First-principles data

| Formula | Symmetry | Method | Remark | Result | measured |
|---|---|---|---|---|---|
| orthorhombic NaAuTe | Cmcm | r2SCAN+rVV10 | - | formation energy per atom -0.55 eV atom⁻¹ | - |
| SbSBr | Pmmn | r2SCAN+D4 | - | closest approach in energy of the top valence band to the next lower band around the VBM 0.20 eV; effective hole mass mh* along the direction of smallest mass 0.07 mₑ; hole effective mass in the heaviest direction 2.56 mₑ; energy separation to the next band at the valence band maximum 0.42 eV; average in-plane hole effective mass 0.13 mₑ | - |
| rhombohedral Li₈ThO₆ | R-3 | DFT-r2SCAN | - | atomic volume 10.2 Å3/atom | - |
| trigonal MoCd₄S₂ | P3m1 | r2SCAN+rVV10 | - | formation energy per atom -0.37 eV atom⁻¹ | - |
| wurtsalt ZnZrN₂ | P3m1 | DFT-HSE06 | - | theoretical smallest valence-to-conduction band separation at the same k-point 3.94 eV | - |
| LaYAu4Tl2 | R-3m | DFT-r2SCAN | - | formation energy per atom -0.63 eV atom⁻¹ | - |
| tetragonal CuSiP₂ | I-42d | DFT-r2SCAN | - | density 3.60 g cm⁻³; atomisation energy per atom 4.01 eV atom⁻¹; DOS(EF) 0.596 per eV per atom | - |
| monoclinic Nb₂O₅ | C2 | DFT-PBEsol | - | magnetic moment per atom 0.00 μB per atom | - |
| rhombohedral Tc₂Rh₃ | R-3m | DFT-r2SCAN | - | formation energy per atom -0.09 eV atom⁻¹ | - |
| AcTeBr | P21/c | DFT-HSE06 | - | theoretical smallest valence-to-conduction band separation at the same k-point 2.93 eV | - |
| TiGeO4 | P21212 | DFT-PBEsol | - | magnetic moment per atom 0.00 μB per atom | - |
| SbCl3 | P63/mmc | r2SCAN+D4 | - | magnetic moment per atom 0.00 μB per atom | - |
| orthorhombic WRe₃AlB₄ | Imm2 | DFT-r2SCAN | - | density 14.41 g cm⁻³; formation energy with respect to competing phases 175 meV atom⁻¹; atomisation energy per atom 6.78 eV atom⁻¹; DOS(EF) 0.31 per eV per atom | - |
| rhombohedral Pd₃Pb₂Se₂ | R-3m | PBEsol, quasi-harmonic to first order | - | average linear thermal expansion coefficient at 300 K (PBEsol) 16.7 ppm/K; average linear thermal expansion coefficient from 300 to 1000 K calculated with PBEsol 16.7 ppm/K; average Grüneisen parameter at 300 K (PBEsol) 1.73 | - |
| hexagonal KMg₃Pt₂ | P6/mmm | r2SCAN+rVV10 | - | width of the hyperbolic energy window 0.00 eV; chroma √(a*² + b*²) 6; color coordinate L* 82; a* (+ red, − green) 0.00; b* component in CIE L*a*b* color space 6; minimum plasma energy over polarizations 3.31 eV | - |
| rhombohedral ordered ZrAs₀.₅P₀.₅ | R-3m | r2SCAN+rVV10 | - | formation energy per atom -1.44 eV atom⁻¹ | - |
| monoclinic KLiCdO₂ | P2₁/c | r2SCAN+rVV10 | - | density 4.41 g cm⁻³; formation energy with respect to competing phases 27 meV atom⁻¹; atomisation energy per atom 3.42 eV atom⁻¹ | - |
| LuZr3Ni2 | Cmmm | DFT-r2SCAN | - | maximum on-site magnetic moment 0.11 μ_B; net magnetization 0.05 T; absolute spin polarisation at the Fermi level 5 % | - |
| cubic Li₂PdGe | Fm-3m | DFT-r2SCAN | - | maximum zone-center phonon frequency without the nonanalytic correction 428 1/cm; frequency of the lowest-lying optical mode 98 1/cm; r.m.s. frequency √⟨ω²⟩ of the vibrational modes 298 1/cm | - |
| tetragonal ThNBr | P4/nmm | DFT-r2SCAN | relaxed again to a c axis 8% longer than its try's | low-frequency dielectric constant 20.1 | - |
| orthorhombic PbLu₂S₄ | Pnma | DFT-r2SCAN | - | atomic volume 23.5 Å3/atom | - |
| tetragonal Th₂Pd₂In | P4/mbm | DFT-r2SCAN | - | density 10.94 g cm⁻³; formation energy with respect to competing phases -52 meV atom⁻¹; atomisation energy per atom 5.34 eV atom⁻¹; DOS(EF) 0.70 per eV per atom | - |
| B3 AlP | - | an independent-particle absorption spectrum (r2SCAN, shifted to HSE06's gap) | - | IPA optical dielectric constant 7.36; Δn(ω→0) in the IPA 0.000; long-wavelength refractive index (IPA) 2.71; polarization-dependent absorption edge shift 0.00 eV; theoretical absorption onset offset E_onset − Eg 1.92 eV | electronic permittivity 7.54, refractive index 3 (zincblende, 300 K) |
| LiAuAl2 | Fm-3m | DFT-r2SCAN | - | atomic volume 14.9 Å3/atom | - |